Simulation summary

RbScOSe (Pmm2) was studied in HSEsol, where its computed band gap equals 1.33 eV.

InGaAlAs3 (P3m1) was studied in PW91 (remark: doubtful: the gap is so narrow that the bands may be crossed or inverted), where its computed band gap equals 0.03 eV.

BaCaTi2O6 (Cmcm) was studied in HSEsol, where its computed band gap equals 3.27 eV.

NiAs-type PtSb (P63/mmc) (started as P63/mmc) was studied in LAK, where its computed band gap equals 0.00 eV. Measurements on it find a band gap of 0 eV (B8_1, a metal, no gap).

Within r2SCAN+rVV10, PbZrO2Se (P4/mmm) is found to have a computed band gap of 1.27 eV.

MoFeGa (I4mm) ([001] axis strained uniaxially by +1.2%) was studied in r2SCAN meta-GGA (remark: doubtful), where its computed band gap equals 0.00 eV.

Within PBE0@PBE, InGaSSe (Pm) ([100] axis strained uniaxially by -0.75%) is found to have a computed band gap of 2.15 eV.

InAlAsP (Pmm2) ((001) in-plane biaxial strain of -1%) was studied in DFT (PBEsol), where its computed band gap equals 1.00 eV.

Within GW (G0W0@PBE), Na2LiF3 (P-3m1) ((0001) in-plane biaxial strain of +2%) is found to have a computed band gap of 10.61 eV.

NiCuAl6 (P-6m2) (in the unit cell of NiAgAl6) was studied in DFT (PBE), where its computed band gap equals 0.00 eV.

Within DFT (PBEsol), SrSc2SnO6 (R32) (under an applied pressure of 4 GPa) is found to have a computed band gap of 1.32 eV.

Within HSE06@PBE, InS (P63/mmc) (on the lattice of InSe) is found to have a computed band gap of 1.10 eV. Measurements on unstrained InS (Pnnm) find a band gap of 1.9 eV (single crystal, 300 K, optical measurements).

Within WC, TiTaSi2 (R-3m) ((0001) in-plane biaxial strain of +2%) is found to have a computed band gap of 0.00 eV.

Within HSE06 hybrid DFT, a 2D form of MoSTe is found to have a computed band gap of 0.43 eV.

Within BLYP, MgCu4Sn (F-43m) (+1.5% uniaxial strain along [110]) is found to have a computed band gap of 0.00 eV.

Within DFT (PBE), sphalerite (zinc sulphide) ((001) in-plane biaxial strain of +3%) is found to have a computed band gap of 1.79 eV. In the lab, unstrained ZnS (zincblende, F-43m) shows a band gap of 3.85 eV (19 K, measured value quoted from literature).

Cd5S2Se3 (I-4m2) was studied in r2SCAN meta-GGA, where its computed band gap equals 1.10 eV.

HfZrTiN3 (P3m1) ((0001) in-plane biaxial strain of -3%) was studied in DFT (PBEsol), where its computed band gap equals 0.00 eV.

PbVSe3 (Pm-3m) was studied in LDA+U (remark: not the ground state), where its computed band gap equals 0.00 eV.

Within PBEsol0, SiGe (P3m1) is found to have a computed band gap of 1.56 eV. Experimentally, Si0.5Ge0.5 (alloy, amorphous) has an optical gap of 1.45 eV (film, hydrogenated a-Si,Ge:H, about 50 at.% Ge, glow discharge, Tauc plot).

Nb4Se3 (R-3m) (on the lattice of Bi4Se3) was studied in DFT (PBEsol), where its computed band gap equals 0.00 eV.

Ru6Rh7Co (P3m1) was studied in optB88-vdW, where its computed band gap equals 0.00 eV.

Within BLYP, zinc-blende cuprous bromide ([110] axis strained uniaxially by +1.6%) is found to have a computed band gap of 0.74 eV. As measured, unstrained CuBr (γ, F-43m) has a band gap of 2.91 eV (298 K, direct).

Within DFT (PBE), MgNiF4 (Cmmm) (remark: doubtful) is found to have a computed band gap of 1.34 eV.